Sn3Ta2SSe9 (space group P3m1) was studied in rev-vdW-DF2, where its cell volume per atom equals 24.1 A^3/atom.
Within r2SCAN+D3(BJ), NbSn$_2$S$_6$ (space group C2/m) (uniaxial [001] strain of -1.5%) is found to have a cell volume per atom of 22.1 A^3/atom.
Zr3GeN (space group Cmcm) was studied in r2SCAN+D3(BJ), where its cell volume per atom equals 16.7 A^3/atom.
Within GGA-PBEsol, ordered Al$_{0.5}$Ga$_{0.5}$N (space group P$\bar{3}$m1) is found to have a cell volume per atom of 8.8 A^3/atom.
Within DFT-LDA, Sc$_6$C (space group P$\bar{3}$1m) is found to have a cell volume per atom of 20.5 A^3/atom.
Within PET-MAD-S 1.6 (machine-learned potential), SiSeO (space group P3$_1$) is found to have a cell volume per atom of 19.4 A^3/atom.
Within MS0, Sn4SSe3 (space group C2/m) is found to have a cell volume per atom of 26.4 A^3/atom.
Within r²SCAN, Zr3Nb3Ge2Si (space group P-62m) is found to have a cell volume per atom of 18.5 A^3/atom.
Nb$_4$Au$_3$ (space group P6/mmm) was studied in SOGGA, where its cell volume per atom equals 17.2 A^3/atom.
Within HSE, SrPbSn$_2$O$_6$ (space group P4/nbm) is found to have a cell volume per atom of 13.3 A^3/atom.
Nb$_3$Pt$_3$Ge$_2$Si (space group P$\bar{6}$2m) was studied in PET-OMat-S (machine-learned potential), where its cell volume per atom equals 16.1 A^3/atom.
Within GGA-PBEsol, Cu$_2$InSn (space group Amm2) is found to have a cell volume per atom of 17.5 A^3/atom.
Sn2MgO3 (space group Pmn21) was studied in PET-OMAD-S (machine-learned potential), where its cell volume per atom equals 18.7 A^3/atom.
As measured, Li3TaO4 (C2/c) at ambient pressure has a volume of 9.43 Å³/atom (293 K, diffraction). Within MACE-MPA-0 (machine-learned potential), beta-Li3TaO4 (space group C2/c) (at 2.5 GPa) is found to have a cell volume per atom of 9.5 A^3/atom.
Within r2SCAN+D3(BJ), ZrSn$_2$Se$_6$ (space group P$\bar{3}$1c) is found to have a cell volume per atom of 26.5 A^3/atom.
Within r²SCAN, FeAuSb4 (space group P2/m) is found to have a cell volume per atom of 22.9 A^3/atom.